First-principles data

Formula; Space group; System; Functional; Remark; Result; experimental value
wurtzite-stannite Cu2CdSiSe4; -; under uniaxial strain of +3% in the [010] direction, other dimensions fixed; r2SCAN; -; calculated minimum direct band gap 0.694 eV; -
MgCd2Zn3O6; P3m1; -; HSE06; -; V/N 13 Å³/atom; -
TiVS2Te2; P-6m2; -; SCAN; -; total magnetic moment per atom 0.2 μB/atom; -
HfAgSi; P-6m2; -; PBEsol; -; "density of states within about 0.2 eV of the Fermi energy 0.502 states/eV per atom; Fermi velocity averaged over the Fermi surface 2.951 10⁵ m/s; direction-averaged Drude plasma frequency 2.792 eV; Drude ħω_p (c-axis component) 3.210 eV; orientationally averaged ρλ figure of merit 20.34 10⁻¹⁶ Ω m²; resistivity–mean free path product in the basal plane 27.43 10⁻¹⁶ Ω m²"; -
beta-TiBr3; P63/mcm; -; MS-PBEl; -; calculated band gap 0.0 eV; -
Mo2CuRuNi2Ga2; C222; -; r2SCAN; -; "density of states within about 0.2 eV of the Fermi energy 0.706 states/eV per atom; modulus of rigidity (Hill average) 49.77 GPa; polycrystalline Young's modulus (Hill) 138.6 GPa; Poisson's ratio (Hill) 0.393; polycrystalline longitudinal sound velocity 5.402 km s⁻¹; polycrystalline transverse sound velocity 2.270 km s⁻¹"; -
AlGa4N5; I4/m; -; PET-OMAD-S+D3(BJ) (machine-learned potential); -; compression modulus 247 GPa; -
YSc2Ga2N5; I4/mmm; -; SevenNet-0 (machine-learned potential); -; enthalpy of formation -1.1 eV per atom; -
Sr2Pd3In; R-3m; -; PBEsol; without LO-TO splitting; highest-frequency Γ mode without LO–TO splitting 210 cm-1; -
Nb2C; Pnnm; -; rSCAN; -; calculated band gap 0.0 eV; NbC0.5 (alloy, orthorhombic): band gap 0 eV (a metal, no gap)
Sr2Ga2Al2TeS7; Cm; -1.2% uniaxial strain along [100]; r²SCAN0; -; calculated band gap 4.7 eV; -
SrCaNBr; P63mc; -; DD-PBE0; -; calculated band gap 3.8 eV; -
BaCa2I4Br2; C2; -; PET-MAD-S 1.6 (machine-learned potential); -; compression modulus 19 GPa; -
B20 RuGe; P213; -; r²SCAN0; doubtful; calculated band gap 1.4 eV; band gap 0.15 eV (B20 cubic, ceramic, electrical resistivity)
HfZrSi2As2; P4mm; same cell size and shape as HfZrGe2As2; HSE06; doubtful; density of states within about 0.2 eV of the Fermi energy 0.265 states/eV per atom; -
VCo3Te4; P-43m; -; r2SCAN; -; enthalpy of formation 0.0 eV per atom; -